DFT results

crystal  symmetry  case  functional  remark  result  experiment
cubic perovskite BaZrO3  -  initial space group Amm2  LDA  doubtful: it includes the strain energy of another functional's geometry  formation energy from the elements -3.8 eV atom⁻¹  formation enthalpy = -1780 kJ/mol (298 K, Barin's thermochemical tables)
TaNi2  I4/mmm  at 5 GPa  PBEsol  -  volumetric change -2.012 %  -
In2GaSbAs2  P3m1  +1.6% strain along [0001], no Poisson relaxation  PBE  -  mean density of states in a window of roughly ±0.2 eV centred on E_F 0.077 states/eV per atom  -
CoCu  R-3m  -  PBEsol  -  mean density of states in a window of roughly ±0.2 eV centred on E_F 0.995 states/eV per atom; Fermi-surface average of v_F 3.395 10⁵ m/s; spin polarization near E_F -65.56 %; largest local spin magnetic moment μ_spin 1.566 Bohr magnetons  -
FePt3Co2  Pmmm  -  MACE-MPA-0 (machine-learned potential)  -  frequency of the lowest Γ-point optical mode (negative values denote imaginary frequencies) 41.73 cm-1  -
Sb2GaP2As  Cm  -  PBE+D3(BJ)  -  volume 27 Å³/atom  -
Ca2Si  Pnma  cell parameters taken from Sr2Si  PBEsol  -  mean NN distance 3.133 Å; average distance from the Ca site to its first coordination shell 3.212 Å  -
Co4N  Pm-3m  -  r2SCAN  -  mean density of states in a window of roughly ±0.2 eV centred on E_F 0.964 states/eV per atom; spin polarization near E_F -77.36 %; largest local spin magnetic moment μ_spin 2.077 Bohr magnetons  Co4N (Pm-3m): ordered moment = 1.48 μB (film, for Co, 300 K, XMCD)
ordered Ge0.25Si0.75  C2/m  at 1 GPa  LDA  -  computed electronic band gap 0.4 eV  -
Si2CSn  R3m  at 4 GPa  rev-vdW-DF2  -  volumetric change -5.523 %  -
NbW2ReS8  Pmm2  +0.8% axial strain in the [001] direction  GFN1-xTB (tight binding)  doubtful: it relaxed to a cell whose proportions differ from the given one's by over 8%  directional harmonic mean hole mass ⟨1/m_h*⟩⁻¹ 0.680 m₀; strain energy E_s 0.518 meV per atom; uniaxial tensile stress (negative in compression) 1.236 GPa  -
AgCu2Al3  Fmm2  -  WC  -  mean density of states in a window of roughly ±0.2 eV centred on E_F 0.304 states/eV per atom  -